DFT results

1. monoclinic Ca₂HfZrO₆ (space group C2/m, monoclinic): DFT (PBEsol) incompressibility 147 GPa
2. hexagonal TaMoC₂ (space group P-6, hexagonal), at the lattice parameters of TaNbC₂: hybrid DFT (HSE06) calculated energy band gap 0.00 eV
3. lithium niobate-type magnesium titanate, ε_[0001] = -1%, uniaxial: SCAN cell volume per atom 10.1 Å^3/atom [measured: unstrained MgTiO3 (R-3): volume 10.25 Å³/atom (diffraction)]
4. Ga5P4As (space group R3m), on the lattice of Ga5P4Sb: HISS calculated energy band gap 2.33 eV [measured: unstrained GaP0.8As0.2 (alloy, F-43m): band gap 2.06 eV (polycrystal, indirect, photovoltaic and luminescence)]
5. monoclinic HfTiTe₄ (space group P2/m, monoclinic), pressure: 3 GPa: r2SCAN+D3(BJ) electronic DOS in a window of about ±0.2 eV centered on the Fermi energy 0.324 states/eV per atom
6. rhombohedral Ta₂CoIr₃ (space group R-3m, rhombohedral): hybrid DFT (HSE06) (remark: doubtful: the cells may be in different spin or electronic states, so their differences needn't come from the stated change) lowest optical phonon frequency at Γ (imaginary shown as negative) -129.1 cm-1
7. LaNi2Al3 (space group P6/mmm): PET-OMAD-S (machine-learned potential) cell volume per atom 16.5 Å^3/atom [measured: LaNi2Al3 (Cmcm): volume 17.06 Å³/atom (diffraction)]
8. Ti3RuAl3Sn2 (space group P-62m): DFT (r2SCAN) electronic DOS in a window of about ±0.2 eV centered on the Fermi energy 0.662 states/eV per atom
9. MgHg2Se3 (space group Cmc21): hybrid DFT (HSE06) conduction-band effective mass 0.10 m0
10. tetragonal Na₂BaSrSb₂ (space group P-4m2, tetragonal): DFT (r2SCAN) cell volume per atom 39.2 Å^3/atom
11. B2 PdCu (space group Pm-3m, cubic), (111) in-plane biaxial strain of -0.5%: HISS lowest optical phonon frequency at Γ (imaginary shown as negative) 208.0 cm-1
12. rhombohedral Mg₄LiAg₂ (space group R-3m, rhombohedral), at the lattice parameters of Mg₄PdAg₂: HSEsol+SOC electronic DOS in a window of about ±0.2 eV centered on the Fermi energy 0.317 states/eV per atom
13. TiPtS2Se2 (space group P-3m1), at 1.5 GPa: r2SCAN+D3(BJ) (remark: without LO-TO splitting) highest optical phonon frequency at Γ 349 cm-1
14. orthorhombic zinc germanium nitride: hybrid DFT (HSE06) calculated min. direct gap 3.290 eV [measured: band gap 3.2 eV]
15. CdZnTe2 (space group Pmm2): MACE-MPA-0 (machine-learned potential) (remark: without LO-TO splitting) highest optical phonon frequency at Γ 173 cm-1
16. chalcopyrite silver aluminum selenide: DFT (r2SCAN) cell volume per atom 24.6 Å^3/atom [measured: volume 23.83 Å³/atom (diffraction)]
17. cubic MgZrAuAg (space group F-43m, cubic): DFT (r2SCAN) cell volume per atom 18.8 Å^3/atom
18. cubic HfNbF₆ (space group Fm-3m, cubic): DFT (PBEsol) (remark: doubtful: a missing or small moment may come from starting with too little spin, or none; without LO-TO splitting) highest optical phonon frequency at Γ 538 cm-1
19. famatinite-type Cu₃AsSe₄: DFT (PBEsol) cell volume per atom 21.0 Å^3/atom
20. orthorhombic Ag₂ZnSiS₂Se₂ (space group Fmm2, orthorhombic): PET-OMat-S (machine-learned potential) (remark: without LO-TO splitting) highest optical phonon frequency at Γ 446 cm-1
21. rutile tin dioxide: DFT (LDA) cell volume per atom 11.9 Å^3/atom [measured: volume 11.97 Å³/atom (diffraction)]
22. AgMnO2 (space group C2/m), +1% biaxial strain in the (100) plane: mBEEF (remark: not the ground state) net magnetic moment μ 1.00 Bohr magnetons per atom
23. tetragonal W₂Ir₃Zn (space group P4/mmm, tetragonal): DFT (r2SCAN) unit-cell parameter a 2.802 Å, unit-cell parameter c 11.08 Å, crystallographic density Dx 19.28 g/cc, average nearest-neighbor distance ⟨dNN⟩ 2.691 Å
24. tetragonal ZrCuGe (space group P4/nmm, tetragonal): DFT (PBEsol) cell volume per atom 15.9 Å^3/atom